Compound	Symmetry	System	experiment	Method	Remark	Result
FeAl₂O₄ spinel	-	-	-	PBEsol	-	largest spin moment on one atom 3.450 μB
AgEuHfWO₆	F-43m, cubic	-	-	PBEsol	-	largest spin moment on one atom 6.710 μB
KSrNiO3	Cmce	-	-	r²SCAN	-	largest spin moment on one atom 1.770 μB
α-MnS	Fm-3m, cubic	6 GPa	MnS (α, Fm-3m) at ambient pressure: ordered moment 5 μB (for Mn, 4.2 K)	HSEsol	not the ground state	largest spin moment on one atom 4.478 μB
MnNBr	P-6m2	-	-	r2SCAN+rVV10	not the ground state	largest spin moment on one atom 4.423 μB
VSeTe	-	2D form, strained -1% along both in-plane axes	-	AM05	-	largest spin moment on one atom 1.176 μB
Cs₂RbCoO₃ (cesium rubidium cobalt oxide)	P2₁3, cubic	-	-	PBE+U	-	largest spin moment on one atom 2.860 μB
Cs₃CuF₅ (cesium copper fluoride)	P4/mbm, tetragonal	under uniaxial strain of +3% in the [110] direction, other dimensions fixed	-	PBE	-	largest spin moment on one atom 0.665 μB; energy relative to the unstrained cell 1.323 meV/atom; uniaxial stress, positive in tension 0.865 GPa
MnSe	I-4m2	-	-	SCAN	-	largest spin moment on one atom 4.326 μB
CdMnTe2	Cm	-	-	LDA (VWN)	-	largest spin moment on one atom 4.094 μB
MnFe₂Al₂O₇ (manganese iron aluminum oxide)	Cc, monoclinic	-	-	r²SCAN	-	largest spin moment on one atom 4.520 μB
CrI3	-	sheet	-	PBE	-	largest spin moment on one atom 3.009 μB
Ca₃MnIrO₆ (calcium manganese iridium oxide)	R-3c, rhombohedral	-	-	r²SCAN	-	largest spin moment on one atom 4.290 μB
CoB2GeO6	R-3	-	-	r²SCAN	-	largest spin moment on one atom 2.730 μB
VNbS₄ (vanadium niobium sulfide)	-	2D form	-	HSE06	-	largest spin moment on one atom 1.489 μB
CeOTe	P3m1	+1.6% biaxial strain in the (11-20) plane, other dimensions held	-	PBE	-	largest spin moment on one atom 0.178 μB; energy relative to the unstrained cell 2.098 meV/atom; mean in-plane stress, positive in tension 0.851 GPa
KMgNiO₆I	P312, trigonal	+3.6% (0001) biaxial strain	-	r²SCAN	-	largest spin moment on one atom 1.663 μB; mean in-plane stress, positive in tension 8.359 GPa
VHfZrNbO₈	I-4, tetragonal	1.5 GPa	-	AM05	-	largest spin moment on one atom 1.418 μB
MgMn6Sn6	P6/mmm	-	ordered moment 2.32 μB (powder, for Mn, 2 K, neutron diffraction)	PBEsol	-	largest spin moment on one atom 2.284 μB
GdAlO₃ (gadolinium aluminum oxide)	R-3c, rhombohedral	under uniaxial strain of +3% in the [1-100] direction	unstrained GdAlO3 (Pnma): ordered moment 6.1 μB (for Gd, below 0.83 of the Néel temperature, neutron diffraction)	PBE	-	largest spin moment on one atom 6.780 μB
MnFeF₄ (manganese iron fluoride)	Cmmm, orthorhombic	-	-	PBEsol	-	largest spin moment on one atom 4.499 μB
ScBi₂FeO₆ (scandium bismuth iron oxide)	R3, rhombohedral	under uniaxial strain of +1.5% in the [0001] direction, other dimensions fixed	-	PBE	not the ground state	largest spin moment on one atom 4.138 μB
grattarolaite (Fe₃PO₇)	-	-2.25% (0001) biaxial strain	Fe3PO7 (R3m): ordered moment 4.14 μB (for Fe, at 4.5 K, by neutron diffraction, on a powder)	HSEsol	not the ground state	largest spin moment on one atom 3.944 μB
Sr₃InMnO₆ (strontium indium manganese oxide)	C2/c, monoclinic	-	-	r²SCAN	-	largest spin moment on one atom 3.700 μB
NaFeF₄ (sodium iron fluoride)	P2₁/c, monoclinic	-	-	PBE+U	-	largest spin moment on one atom 4.410 μB
HCrO₂	Cmcm, orthorhombic	-	-	LDA	-	largest spin moment on one atom 2.798 μB
CoNi₂OF₄	Cmc2₁, orthorhombic	-	-	PBE+U	-	largest spin moment on one atom 2.770 μB
Cs₂Mn₂ZnO₄ (cesium manganese zinc oxide)	C2/c, monoclinic	-	-	r²SCAN	-	largest spin moment on one atom 4.380 μB
Ge₃Cr₂As₄	P6₃/mmc, hexagonal	-	-	PBE	-	largest spin moment on one atom 2.850 μB
Li2FeCl4	Cmmm	-	-	HSE06	-	largest spin moment on one atom 3.588 μB
CrVO₄ (chromium vanadium oxide)	Cmcm, orthorhombic	lattice fixed to that of CrPO₄	unstrained CrVO4 (Cmcm): ordered moment 2.1 μB (for Cr, 4.2 K)	HSEsol	-	largest spin moment on one atom 2.854 μB
K₃VF₈ (potassium vanadium fluoride)	Cmcm, orthorhombic	-	-	r²SCAN	-	largest spin moment on one atom 0.010 μB